In the lab, SnSe (Fm-3m) shows a volume of 27.27 Å³/atom (diffraction).
Task: estimate the MACE-MPA-0 (machine-learned potential) result for hexagonal SnSe (space group No. 194).
Answer: cell volume per atom 28.0 Å³ per atom

Task: estimate the DFT (LDA) result for tetragonal SrCaSn2O6 (space group No. 123).
Answer: cell volume per atom 12.8 Å³ per atom

Task: estimate the PET-OMat-S (machine-learned potential) result for MnFe3 (space group C2/m) (+1% biaxial strain in the (001) plane).
Answer: cell volume per atom 11.1 Å³ per atom

Task: estimate the DFT (PBE) result for tetragonal Be12Mn (space group No. 139).
Answer: cell volume per atom 8.2 Å³ per atom

In the lab, unstrained HfO2 (P21/c) shows a volume of 11.53 Å³/atom (diffraction).
Q: What does DFT (PBEsol) give for tetragonal HfO2 (+1% uniaxial strain along [001])?
A: The cell volume per atom is 11.0 Å³ per atom.

Q: What does DFT (r2SCAN) give for trigonal Zr2Pb4C3Ge3 (space group No. 156)?
A: The cell volume per atom is 22.8 Å³ per atom.

Q: What does MACE-MPA-0 (machine-learned potential) give for tetragonal TiNbRu2 (space group No. 123) (+1% biaxial strain in the (001) plane)?
A: The cell volume per atom is 15.4 Å³ per atom.

As measured, Co (Fm-3m) has a volume of 11.13 Å³/atom (291 K, diffraction).
Task: estimate the DFT (PBE) result for Co (space group Fm-3m).
Answer: cell volume per atom 10.9 Å³ per atom